First-principles data

## MgZr3N (Pmmm)
HSE06 results
average volume per atom: 19.0 Å^3/atom

## LiCl3 (R-3m, No. 166)
r2SCAN results
average volume per atom: 22.5 Å^3/atom

## CuCo2Hf (P4/mmm, No. 123)
TPSS results
average volume per atom: 12.7 Å^3/atom

## Hf3TiBi2P2 (P3m1)
r2SCAN results
average volume per atom: 20.7 Å^3/atom

## Mg5SrP4 (P-3m1, No. 164)
r2SCAN results
average volume per atom: 21.3 Å^3/atom

## BiSnIn2Au (P3m1, No. 156)
rVV10 results
average volume per atom: 29.3 Å^3/atom

## ZnAuPtTi (I-4m2, No. 119)
PBEsol results
average volume per atom: 15.3 Å^3/atom

## GaKSe3 (Cmc2_1, No. 36)
PBEsol results
average volume per atom: 26.8 Å^3/atom

## BaCsF3 (R3c, No. 161)
PBEsol results
average volume per atom: 24.3 Å^3/atom

## Zn2Ge2P3Sb (C2, No. 5)
HSE06 results
average volume per atom: 22.0 Å^3/atom

## TiZnO3 (Cmc2_1, No. 36), +3% uniaxial strain parallel to [010]
PBEsol results
average volume per atom: 10.6 Å^3/atom

## Ta4Ni7Ir (C2/m)
MACE-MPA-0 (machine-learned potential) results
average volume per atom: 13.4 Å^3/atom

## TiV2MoSe6 (R3)
PBEsol results
remark: doubtful
average volume per atom: 18.8 Å^3/atom

## IrAsTe (Pmn21), +1% biaxial strain in the (100) plane
SevenNet-0 (machine-learned potential) results
average volume per atom: 21.3 Å^3/atom

## half-Heusler IrNbGe
WC results
average volume per atom: 17.7 Å^3/atom
experiment: IrNbGe (Pnma): volume 15.52 Å³/atom (diffraction)

## YLaO4 (Cm, No. 8)
revTPSS results
average volume per atom: 14.1 Å^3/atom

## TaCs3Te2Po2 (Fmm2, No. 42)
PBEsol results
average volume per atom: 47.8 Å^3/atom

## Li6AsBi (P-6m2, No. 187)
PBEsol results
average volume per atom: 18.1 Å^3/atom

## MoSi2-type AlAu2 (I4/mmm, No. 139), +1.6% uniaxial strain parallel to [110]
HSE06 results
average volume per atom: 16.5 Å^3/atom

## In3Cd2NaBa6 (Immm, No. 71), under biaxial strain of +1% in the (010) plane
PBEsol results
average volume per atom: 37.3 Å^3/atom

## antiperovskite ZnNi3C
PBEsol results
average volume per atom: 10.3 Å^3/atom

## Sn2Al3CuY3 (P-62m, No. 189)
HSE06 results
average volume per atom: 21.9 Å^3/atom

## Cd3Te2Cl2 (I2_13, No. 199)
PET-MAD-S 1.6 (machine-learned potential) results
average volume per atom: 29.8 Å^3/atom

## AlCuPtIr (Pmmm, No. 47)
r2SCAN results
average volume per atom: 13.4 Å^3/atom